cubic YZrIn4 (space group F-43m) by HSE06 hybrid DFT -> calculated VBM–CBM gap 0.0 eV
hexagonal MgYZn4 (space group P6/mmm) by GGA-PBEsol -> formation energy -0.3 eV atom⁻¹
Ta6Te3S (space group Amm2), -3% uniaxial strain along [010] by r2SCAN meta-GGA -> DOS within ~0.2 eV of EF 0.565 states/eV per atom
tetragonal MgCdZn2Te4 (space group P-42m) by GW (G0W0@HSE06) -> calculated min. direct gap 2.577 eV
trigonal ZrTaAlC (space group P-3m1) by GGA-PBEsol -> frequency of the lowest Γ-point optical mode (negative values denote imaginary frequencies) 68.39 cm-1, phonon-induced electrical resistivity parallel to the basal plane at 300 K 25.97 μΩ-cm, c-axis resistivity due to electron-phonon scattering at 300 K 44.29 μΩ-cm, electron-phonon coupling parameter 0.396, electronic MFP λe (T = 300 K) 8.583 nm
B2NP (space group P-4m2) by GFN1-xTB (tight binding) -> frequency of the lowest Γ-point optical mode (negative values denote imaginary frequencies) 387.7 cm-1
tetragonal Ti2FeCoAl8 (space group I4/mmm) by AM05 -> DOS within ~0.4 eV of EF 0.486 states/eV per atom, spin polarization P close to the Fermi level 7.19 %, max. atomic spin moment ms 0.699 μB
monoclinic Ca2Ti2SnSiO10 (space group C2) by r2SCAN+D3(BJ)-ATM -> electron effective mass 1.17 m_0
cubic NaMgHgSb (space group F-43m) by r2SCAN meta-GGA -> density 6.408 g/cm³, ⟨dNN⟩ 3.145 Å, cell parameter a 7.263 Å, ⟨d⟩ from the Mg site to its 8 NNs 3.145 Å
tetragonal Pd3Cu (space group I4/mmm) by PET-OMat-S (machine-learned potential) -> formation energy -0.1 eV atom⁻¹
AgCu3Pt2 (space group P3m1) by PET-OMat-S (machine-learned potential) -> frequency of the lowest Γ-point optical mode (negative values denote imaginary frequencies) 36.92 cm-1
trigonal TiPb2O6 (space group P-31m) by r2SCAN meta-GGA (remark: without LO-TO splitting) -> highest-frequency Γ mode without LO–TO splitting 660 cm-1
rhombohedral BaSrNF (space group R3m) by PET-MAD-S 1.6 (machine-learned potential) -> elastic stiffness constant C44 9.18 GPa, ν (Hill average) 0.330
monoclinic Rb2MoO2S2 (space group C2/c) by GGA-PBEsol -> cell volume per atom 25 A^3/atom
cubic IrNi (space group Pm-3m), on the lattice of IrAl by PBEsol+SOC -> magnetization M 0.0 μB/atom
triclinic Ba3Ca5Cd2 (space group P1) by GGA-PBEsol -> formation energy -0.1 eV atom⁻¹
tetragonal ScZrV2As2 (space group I4mm) by r2SCAN meta-GGA -> formation energy -1.0 eV atom⁻¹
zinc-blende ZnTe, +4.5% shear strain between [110] and [001] by r2SCAN meta-GGA (remark: without LO-TO splitting) -> highest-frequency Γ mode without LO–TO splitting 180 cm-1 [measured: unstrained ZnTe (zinc blende, F-43m): highest zone-centre phonon = 177 cm⁻¹ (single crystal, 300 K, off-resonance Raman)]
1T-TiTe2 (space group P-3m1) by r2SCAN+rVV10+SOC -> cell volume per atom 27 A^3/atom [measured: volume = 26.76 Å³/atom (diffraction)]
cubic CaMgAgGa (space group F-43m) by GGA-PBEsol -> elastic stiffness constant C44 31.67 GPa, intraband plasma frequency ωp (isotropic average) 5.829 eV, ρ × λ (directional average) 11.32 10⁻¹⁶ Ω m², ν (Hill average) 0.315, aggregate compressional wave velocity VP 4.071 km s⁻¹, transverse wave speed cT in a polycrystalline solid 2.115 km s⁻¹
monoclinic K2ThCu2S4 (space group C2/m), +1% biaxial strain in the (100) plane by GGA-PBEsol (remark: without LO-TO splitting) -> highest-frequency Γ mode without LO–TO splitting 309 cm-1
orthorhombic dimolybdenum nitride (space group Pnnm) by optB88-vdW -> DOS within ~0.2 eV of EF 0.642 states/eV per atom
TiMoN (space group P4/nmm) by GGA-PBEsol -> K0 264 GPa
rhombohedral SrInGaSnO6 (space group R3), on the lattice of SrAlInSnO6 by GGA-PBEsol (remark: without LO-TO splitting) -> highest-frequency Γ mode without LO–TO splitting 674 cm-1